{"formula": "ZrWMo", "sg": "Imma", "case": "+1% biaxial strain in the (001) plane", "xc": "PBEsol", "first-shell Mo bond distance (max.) [Å]": 2.685, "out-of-plane strain normal to (001) [%]": -1.100}
{"formula": "layered lithium niobite", "case": "-1% biaxial strain in the (0001) plane", "xc": "PBE", "out-of-plane strain normal to (0001) [%]": 0.322}
{"formula": "orthorhombic Zr2WVO8 (zirconium tungsten vanadium oxide)", "sg": "Cmmm, No. 65", "xc": "HSE06", "highest spin moment of any atom [Bohr magnetons]": 2.429}
{"formula": "hexagonal TiNbAlC (titanium niobium aluminum carbide)", "sg": "P-6m2, No. 187", "case": "P-6m2 order with 0% unlike pairs", "xc": "SCAN", "average DOS within approximately ±0.4 eV of the Fermi level [states/eV per atom]": 0.340}
{"formula": "rhombohedral germanium carbide", "sg": "R-3m, No. 166", "case": "on the lattice of SiC", "xc": "LDA", "average nearest-neighbor distance ⟨dNN⟩ [Å]": 1.716, "⟨d⟩ from the Ge site to its 3 NNs [Å]": 1.910}
{"formula": "tetragonal intermetallic Ag3In2Sn", "sg": "P4/mmm, No. 123", "case": "+2.25% uniaxial strain along [100]", "xc": "PBEsol", "remark": "doubtful", "strain energy per atom [meV/atom]": 1.340}
{"formula": "orthorhombic TaWMo2Si8 (tantalum tungsten molybdenum silicide)", "sg": "Cmm2, No. 35", "case": "at 6 GPa", "xc": "PBE+rVV10L", "atomic volume [Å³/atom]": 13}
{"formula": "Cr2S2Se", "case": "two-dimensional structure", "xc": "PBE", "remark": "doubtful: the average over energy may be far from the value at the Fermi level itself, and can even change the other way", "spin polarisation near the Fermi level [%]": 96.95}
{"formula": "cesium sulfide", "case": "two-dimensional structure", "xc": "LDA", "calculated band gap Eg [eV]": 1.1}
{"formula": "LaAl2Pb2", "sg": "P-3m1", "xc": "SevenNet-l3i5 (machine-learned potential)", "bulk modulus B [GPa]": 47}
{"formula": "rutile tin dioxide", "xc": "rigid-ion Morse (force field)", "energy relative to the Pa-3 phase [meV/atom]": -131.0}
{"formula": "tetragonal MgZnO2 (magnesium zinc oxide)", "sg": "P-4m2, No. 115", "case": "-1% biaxial strain in the (001) plane", "xc": "PBE+D4", "strain energy per atom [meV/atom]": 0.689, "⟨σ∥⟩ (tension positive) [GPa]": -0.921}
{"formula": "hexagonal Bi2InGaO6 (bismuth indium gallium oxide)", "sg": "P-6m2, No. 187", "xc": "SevenNet-0+D3(BJ) (machine-learned potential)", "atomic volume [Å³/atom]": 15}
{"formula": "zincblende gallium arsenide", "sg": "F-43m, No. 216", "xc": "WC", "effective mass of electrons [m₀]": 0.02, "lab value": "electron mass 0.0665 m_e (bulk)"}
{"formula": "cubic Ba2SmPaO6 (barium samarium protactinium oxide)", "sg": "Fm-3m, No. 225", "xc": "r2SCAN", "magnetic moment [μB per atom]": 0.5}
{"formula": "trigonal GeSi5C6", "sg": "P3m1, No. 156", "case": "-4.5% biaxial strain in the (0001) plane", "xc": "SevenNet-l3i5 (machine-learned potential)", "remark": "without LO-TO splitting", "highest-frequency Γ mode without LO–TO splitting [cm^-1]": 907}
{"formula": "orthorhombic CdHgPCl", "sg": "Pmm2, No. 25", "xc": "PBE+D3(BJ)", "frequency of the lowest Γ-point optical mode (negative values denote imaginary frequencies) [cm^-1]": 50.04}
{"formula": "NbSnTe4 (niobium tin telluride)", "case": "two-dimensional structure", "xc": "PBE", "average nearest-neighbor distance ⟨dNN⟩ [Å]": 2.838, "thickness between the outermost atoms [Å]": 3.511, "a-axis lattice constant [Å]": 3.758, "b-axis lattice constant [Å]": 7.414, "⟨d⟩ from the Te site to its 3 NNs [Å]": 2.910}
{"formula": "Ga2NP", "sg": "P3m1", "case": "-3% biaxial strain in the (0001) plane, other dimensions held", "xc": "PBE", "average nearest-neighbor distance ⟨dNN⟩ [Å]": 2.057, "shortest N–X distance (X in the first shell) [Å]": 1.960, "first-shell N bond distance (max.) [Å]": 2.068}
{"formula": "hexagonal WMoSe4 (tungsten molybdenum selenide)", "sg": "P-6m2, No. 187", "case": "+1.5% biaxial strain in the (0001) plane", "xc": "HSE06@PBE", "calculated band gap Eg [eV]": 1.2, "lab value": "Mo0.5W0.5Se2 (monolayer, P63/mmc): optical gap 1.57 eV (monolayer, 300 K, photoluminescence)"}
{"formula": "Sn3SSe5", "case": "two-dimensional structure", "xc": "LAK", "remark": "doubtful", "E_vac − E_CBM [eV]": 5.2}
{"formula": "monoclinic intermetallic ScTi4TaGa8", "sg": "C2/m, No. 12", "xc": "PET-MAD-S 1.6 (machine-learned potential)", "frequency of the lowest Γ-point optical mode (negative values denote imaginary frequencies) [cm^-1]": 44.01}
{"formula": "Zn2PH", "sg": "P-6m2", "case": "on the lattice of Zn2PF", "xc": "r2SCAN", "average nearest-neighbor distance ⟨dNN⟩ [Å]": 2.334, "⟨d⟩ from the H site to its 5 NNs [Å]": 2.340}
{"formula": "Mo2SSe3", "case": "sheet, +2% uniaxial strain along a shortest lattice vector", "xc": "RPBE", "remark": "doubtful", "ionization potential [eV]": 5.2}
{"formula": "orthorhombic SrHfBi2Sb2 (strontium hafnium bismuth antimonide)", "sg": "Aem2, No. 39", "case": "+1.5% biaxial strain in the (100) plane", "xc": "PET-MAD-S 1.6 (machine-learned potential)", "atomic volume [Å³/atom]": 31}
{"formula": "trigonal K2PdC2 (potassium palladium carbide)", "sg": "P-3m1, No. 164", "case": "+2.4% uniaxial strain along [0001], other dimensions held", "xc": "rSCAN", "strain energy per atom [meV/atom]": 9.137, "σ (uniaxial, tension positive) [GPa]": 5.456}
{"formula": "hexagonal intermetallic NiAg", "sg": "P-6m2, No. 187", "xc": "PBEsol", "density of states at the Fermi level [states/eV per atom]": 0.897, "average electron speed at the Fermi level [10⁵ m/s]": 3.277}
{"formula": "rhombohedral AlV3O6 (aluminum vanadium oxide)", "sg": "R3, No. 146", "case": "+2.4% uniaxial strain along [0001]", "xc": "SevenNet-0 (machine-learned potential)", "atomic volume [Å³/atom]": 10}
{"formula": "tetragonal MgZn4O5 (magnesium zinc oxide)", "sg": "I-4, No. 82", "case": "+2% biaxial strain in the (001) plane", "xc": "r2SCAN", "calculated band gap Eg [eV]": 1.6, "lab value": "Zn0.8Mg0.2O (alloy, wurtzite, P63mc): optical gap 3.75 eV (film, 300 K, nominal composition, Mg fraction 0.1725 by EDX, Tauc plot of absorption)"}
{"formula": "hexagonal Ga2AlN3 (gallium aluminum nitride)", "sg": "P63mc, No. 186", "xc": "LAK", "calculated band gap Eg [eV]": 3.2, "lab value": "Ga2AlN3 (alloy, P63mc): band gap 4.09 eV (film, photoluminescence peak)"}
{"formula": "WTaS2Te2", "case": "two-dimensional structure", "xc": "PBEsol", "average nearest-neighbor distance ⟨dNN⟩ [Å]": 2.521, "thickness between the outermost atoms [Å]": 3.378, "a-axis lattice constant [Å]": 3.407, "b-axis lattice constant [Å]": 5.917, "⟨d⟩ from the Ta site to its 6 NNs [Å]": 2.605}
{"formula": "tetragonal AgNiFeF6 (silver nickel iron fluoride)", "sg": "P42nm, No. 102", "xc": "PBE+U", "a-axis lattice constant [Å]": 5.011, "c-axis length [Å]": 9.627}